Computed values

Zn₂STe [P3m1] | PET-OMat-S (machine-learned potential) | average volume per atom 25 Å³ per atom
alpha-PbO2-type SiO₂ | SevenNet-0+D3(BJ) (machine-learned potential) | average volume per atom 8 Å³ per atom [observed: SiO2 (P3221): volume = 12.55 Å³/atom (diffraction)]
In2PAs [P1] | PET-OMAD-S+D3(BJ) (machine-learned potential) | average volume per atom 26 Å³ per atom
Ag₂Se [Fm3̄m] | r²SCAN | average volume per atom 22 Å³ per atom [observed: Ag2Se (P212121): volume = 19.80 Å³/atom (diffraction)]
MoP₄ [C2/c] | SevenNet-l3i5 (machine-learned potential) | average volume per atom 16 Å³ per atom
Si₂SeS₃ [Cm] | PBE+D3(BJ) | average volume per atom 25 Å³ per atom
HfZrO4 [P21] | GGA-PBEsol | average volume per atom 11 Å³ per atom
Fe₂PBr [P4mm] | rev-vdW-DF2 | average volume per atom 18 Å³ per atom
Hg₂ZnS₃ [Imm2] | Stillinger-Weber (force field) | average volume per atom 23 Å³ per atom
orthorhombic BaGeO₃ | MACE-MPA-0 (machine-learned potential) | average volume per atom 18 Å³ per atom
TaMoO4 [P21/c] | PET-MAD-S 1.6 (machine-learned potential) | average volume per atom 11 Å³ per atom
InGaS₃ [R3c] | MACE-MPA-0+D3(BJ) (machine-learned potential) | average volume per atom 20 Å³ per atom
SnGe₂ [Cm] | PET-MAD-S 1.6 (machine-learned potential) | average volume per atom 27 Å³ per atom
Ti2MoAl [Fm-3m] | GGA-PBEsol | average volume per atom 16 Å³ per atom
Si₄GeC₃ [P3m1] | SevenNet-l3i5 (machine-learned potential) (remark: doubtful: it relaxed to a cell whose proportions differ from the given one's by over 8%) | average volume per atom 12 Å³ per atom
Mg₂CdZn₃O₆ [P31m] | GGA-PBEsol | average volume per atom 12 Å³ per atom
α-Sr₂VO₄ [I4/mmm] | GGA-PBE | average volume per atom 13 Å³ per atom [observed: volume = 13.22 Å³/atom (diffraction)]
ScHf₃N [Cmcm] | GGA-PBE | average volume per atom 19 Å³ per atom
Cd₃HgZnSe₅ [Cm] | GGA-PBEsol | average volume per atom 27 Å³ per atom
K2S [Fm-3m] | GGA-PBE | average volume per atom 35 Å³ per atom [observed: volume = 33.65 Å³/atom (diffraction)]
PbNbO3 [Pm-3m] | r²SCAN | average volume per atom 13 Å³ per atom
SnSi₃S₈ [C2] | revPBE | average volume per atom 26 Å³ per atom
Hf₂Zr₂SiN₃ [C2/m] | MACE-MPA-0 (machine-learned potential) (remark: doubtful) | average volume per atom 14 Å³ per atom
Hf₂TiSe₆ [C2/m] | r2SCAN+D3(BJ) | average volume per atom 24 Å³ per atom
Al₂AsP [P4̄m2] | PW91 | average volume per atom 22 Å³ per atom
SnGeSe₂ [P4/mmm] | rev-vdW-DF2 | average volume per atom 25 Å³ per atom
Ca6SnGeO2 [P4/mmm] | SevenNet-0 (machine-learned potential) | average volume per atom 22 Å³ per atom
Zn₂Cd₃S₃Se₂ [Cm] | PET-OMat-S (machine-learned potential) | average volume per atom 25 Å³ per atom
cubic SrZrO₃ [Pm3̄m] | MACE-MPA-0 (machine-learned potential) | average volume per atom 15 Å³ per atom [observed: SrZrO3 (Pnma): volume = 13.79 Å³/atom (diffraction)]
Si₂CGe [R3m] | GGA-PBE | average volume per atom 15 Å³ per atom
TaNbO₅ [Amm2] | SevenNet-l3i5 (machine-learned potential) | average volume per atom 14 Å³ per atom
β-InSe | PBE+D3(BJ) | average volume per atom 30 Å³ per atom